According to HSE06 hybrid DFT, CoScB2O6 (P21/c) has a calculated min. direct gap of 3.43 eV.
According to r2SCAN+rVV10, SnKSb (P63mc) has a calculated min. direct gap of 0.63 eV.
At the HSE06 hybrid DFT level, Cs2BaHg2F4 (C2/m) shows a calculated min. direct gap of 2.50 eV.
At the HSE06 hybrid DFT level, In2MgPb4O8 (P-1) shows a calculated min. direct gap of 3.01 eV.
According to HSE06 hybrid DFT, GaAlSe3 (Cc) has a calculated min. direct gap of 2.51 eV.
At the HSE06 hybrid DFT level, rhombohedral double perovskite BiBa2SbO6 shows a calculated min. direct gap of 4.03 eV, a mass density of 7.46 g/cm3 and an energy above the convex hull of competing phases of -21 meV atom⁻¹.
At the r2SCAN meta-GGA level, Tl2Cu2Sn3Se8 (C2/m) shows a calculated min. direct gap of 0.34 eV.
At the r2SCAN meta-GGA level, Na5H5O4 (Cm) shows a calculated min. direct gap of 4.62 eV.
According to HSE06+D3, Rb2NO2Cl (Pmc21) has a calculated min. direct gap of 4.58 eV, a mass density of 3.27 g/cm3 and an energy above the convex hull of competing phases of 19 meV atom⁻¹.
At the HSE06 hybrid DFT level, CaBr2 (Pnma) shows a calculated min. direct gap of 4.98 eV.
At the HSE06 hybrid DFT level, HgK2O2 (I4/mmm) shows a calculated min. direct gap of 3.69 eV.
According to HSE06+D3, Mg2AsBr (I-42d) has a calculated min. direct gap of 2.56 eV, a mass density of 3.11 g/cm3 and an energy above the convex hull of competing phases of 229 meV atom⁻¹.
At the HSE06 hybrid DFT level, CuDyTl2Se3 (R3m) (remark: 4f levels left out) shows a calculated min. direct gap of 1.83 eV.
According to HSE06 hybrid DFT, CsOH (cesium hydroxide) (P3m1) has a calculated min. direct gap of 5.14 eV.
At the HSE06 hybrid DFT level, GaPN2 (P21) shows a calculated min. direct gap of 3.75 eV, a mass density of 4.01 g/cm3 and an energy above the convex hull of competing phases of 73 meV atom⁻¹.
According to HSE06+D3, LuSeBr (Pmmn) has a calculated min. direct gap of 3.05 eV, a mass density of 6.58 g/cm3 and an energy above the convex hull of competing phases of 2 meV atom⁻¹.
At the HSE06 hybrid DFT level, HgBaO2 (R-3m) shows a calculated min. direct gap of 4.01 eV.
At the HSE06 hybrid DFT level, Bi2CdPdO6 (R3) shows a calculated min. direct gap of 1.71 eV.
According to HSE06 hybrid DFT, TbCuS2 (P21/c) (remark: 4f levels left out) has a calculated min. direct gap of 2.19 eV.
According to HSE06 hybrid DFT, inverse perovskite PbCa3O has a calculated min. direct gap of 0.42 eV, a mass density of 5.00 g/cm3 and an energy above the convex hull of competing phases of -36 meV atom⁻¹.
According to HSE06 hybrid DFT, ilmenite-type zinc metagermanate (R-3) has a calculated min. direct gap of 4.33 eV.
According to HSE06 hybrid DFT, VCs3S4 (Pnma) has a calculated min. direct gap of 2.88 eV.
According to HSE06 hybrid DFT, AgTaB2O6 (R-3) has a calculated min. direct gap of 4.60 eV.
According to HSE06 hybrid DFT, Ga3AsS3 (Pmn21) has a calculated min. direct gap of 2.00 eV.
At the HSE06 hybrid DFT level, famatinite-type Cu3SbSe4 shows a calculated min. direct gap of 0.28 eV, a mass density of 5.68 g/cm3 and an energy above the convex hull of competing phases of -31 meV atom⁻¹. In the lab, it shows a band gap of 0.3 eV (polycrystal, Goldsmid-Sharp thermal gap from the measured Seebeck maximum) and a density of 6 g/cm³ (298 K, pycnometric).
According to HSE06 hybrid DFT, Ni3Ta2Se8 (Pbam) has a calculated min. direct gap of 1.08 eV.
According to HSE06 hybrid DFT, NaAuTe2 (P4/mbm) has a calculated min. direct gap of 1.05 eV.
According to HSE06 hybrid DFT, SnTiO3 (P-31m) has a calculated min. direct gap of 3.56 eV.
According to r2SCAN meta-GGA, LiBeN (P4/nmm) has a calculated min. direct gap of 4.81 eV.
According to HSE06 hybrid DFT, AcNaS2 (R-3m) has a calculated min. direct gap of 4.01 eV.
According to HSE06 hybrid DFT, GaNH2 (P3m1) has a calculated min. direct gap of 4.92 eV.
At the HSE06 hybrid DFT level, ZnLi3NCl2 (R3m) shows a calculated min. direct gap of 1.79 eV.